Task: estimate the r2SCAN+D3(BJ) result for Cl substituting for S (next to 2 Pd and 1 Pt) in PtPdTe2S2 (space group Pm) (1 in 8) (remark: doubtful: the cell's symmetry or starting geometry may have kept it from a lower structure).
Answer: substitutional energy -0.1 eV

In experiments on AlGa3N4 (alloy, P63mc), the band gap is 3.95 eV (film, 106 nm, 300 K, spectroscopic ellipsometry).
Task: estimate the HSE06@PBE result for a (11-20) slab of AlGa3N4 (space group P3m1, No. 156) (6.3 Å thin film).
Answer: calculated minimum direct band gap 3.326 eV

Task: estimate the PET-MAD-S 1.6 (machine-learned potential) result for Rb2SbBr6 (space group Fm-3m, No. 225).
Answer: formation energy -1.4 eV per atom

When undoped ZnS (zincblende, F-43m) is measured, the band gap is 3.66 eV (300 K).
Q: What does DFT-PBEsol give for neutral interstitial hydrogen (H_i) in zinc blende ZnS (supercell size: 32 atoms)?
A: The calculated largest gap near EF is 1.714 eV and the calculated energy of the lowest unoccupied state relative to the highest occupied state is 0.000 eV.

Task: estimate the BLYP result for MgInAl10 (space group C2/m) (remark: doubtful: it includes the strain energy of another functional's geometry).
Answer: ΔH_mix relative to InAl5 (C2/m) and MgAl5 (C2/m) -4.400 meV atom⁻¹

Task: estimate the r2SCAN+rVV10 result for a gallium atom occupying a zinc lattice site (Ga_Zn) in ZnMg2O3 (space group P-3m1, No. 164) (1 out of 4) (remark: doubtful).
Answer: total spin magnetic moment of the cell 0.122 μ_B and maximum site-projected spin moment 0.051 μ_B

Q: What does DFT-PBE give for NbTiHfN3 (space group I4mm, No. 107)?
A: The density of states within about 0.4 eV of the Fermi energy is 0.354 states/eV per atom.

Q: What does DFT-PBEsol give for a (110) slab of Heusler SnMnNi2 (4.2 Å thin film)?
A: The work function Φ is 4.4 eV.

Measurements on SiC (F-43m) find a volume of 10.35 Å³/atom (diffraction).
Q: What does DFT (LDA) give for 3C-SiC (space group F-43m)?
A: The volume is 10 Å^3/atom.

Q: What does optB88-vdW give for an antimony atom occupying a silicon lattice site (Sb_Si) in SiSn (space group Pmma, No. 51) (6.25% Sb substitution)?
A: The calculated energy of the lowest unoccupied state relative to the highest occupied state is 0.000 eV.

Task: estimate the r2SCAN+rVV10 result for N substituting for S (site 1 of 3) in Sn2S3Se (space group P3m1) (1 in 12).
Answer: total spin magnetic moment of the cell 1 μ_B and maximum site-projected spin moment 0.597 μ_B

Task: estimate the DFT-PBEsol result for a (001) film of RuCoSi2 (about 9 Å thick, with Ir for the outermost Ru).
Answer: mean nearest-neighbour (NN) spacing 2.333 Å, thickness t measured between outermost atomic centres 7.479 Å and substituent–host nearest-neighbor distance in the film 2.361 Å

Task: estimate the DFT (LDA) result for SnHgS2 (space group R3m).
Answer: volume 24 Å^3/atom

Task: estimate the DFT-PBE result for TaHfSe3Te (space group Pm, No. 6).
Answer: density of states within about 0.4 eV of the Fermi energy 0.416 states/eV per atom

Q: What does PBE+D3(BJ) give for Bi substituting for Se (site 2 of 5) in Hf2Sn2S3Se5 (space group Pm) (1 in 10) (remark: doubtful)?
A: The substitutional energy is 1.1 eV.

Task: estimate the DFT-r2SCAN result for a (110) slab of RhNb (space group P4/mmm, No. 123) (8.0 Å thin film).
Answer: density of states within about 0.2 eV of the Fermi energy 1.122 states/eV per atom

As measured, Si3N4 (cubic spinel, Fd-3m) has a band gap of 4.8 eV (powder, soft X-ray absorption and emission spectroscopy).
Q: What does HSE06@PBE give for willemite-II Si3N4 (space group I-43d, No. 220)?
A: The calculated band gap Eg is 5.6 eV.

As measured, undoped GeTe (R3m) has an optical gap of 0.8 eV (crystalline, approximate absorption edge, probably Burstein-shifted above the true gap).
Task: estimate the vdW-DF result for a neutral Ge-on-Te antisite in alpha-GeTe (space group R3m) (under +1.6% of biaxial strain in the (0001) plane, 32-atom cell).
Answer: calculated largest gap near EF 0.293 eV and calculated energy of the lowest unoccupied state relative to the highest occupied state 0.000 eV

Task: estimate the DFT-PBEsol result for a (11-20) slab of MoNaO2 (space group R-3m, No. 166) (4.2 Å thin film).
Answer: surface energy per unit area 1.4 J/m2

Q: What does PW91 give for the (10-10) surface of HfSi (space group P63/mmc) (9.6 Å film) (remark: doubtful)?
A: The density of states within about 0.2 eV of the Fermi energy is 0.304 states/eV per atom.

Q: What does DFT-PBEsol give for a (001) slab of Mo2Ta (space group Cmcm, No. 63) (4.5 Å thin film)?
A: The surface energy per unit area is 3.0 J/m2.

Task: estimate the RPBE result for a neutral scandium-on-gallium antisite (Sc_Ga) (site 1 of 6) in Ga6AlScO12 (space group P1, No. 1) (40-atom cell, chemical potentials of the pure elements) (remark: doubtful: it includes the strain energy of another functional's geometry).
Answer: energy of formation -4.3 eV

Q: What does PET-OMat-S (machine-learned potential) give for a neutral Ge vacancy (site 2 of 2) in GeSi2N4 (space group Pm) (28-atom cell, from the pure elements)?
A: The energy of formation is 8.5 eV.

Q: What does MACE-MPA-0 (machine-learned potential) give for a (11-20) slab of InBAs2 (space group R3m, No. 160) (7.5 Å thin film)?
A: The surface energy per unit area is 0.0 J/m2.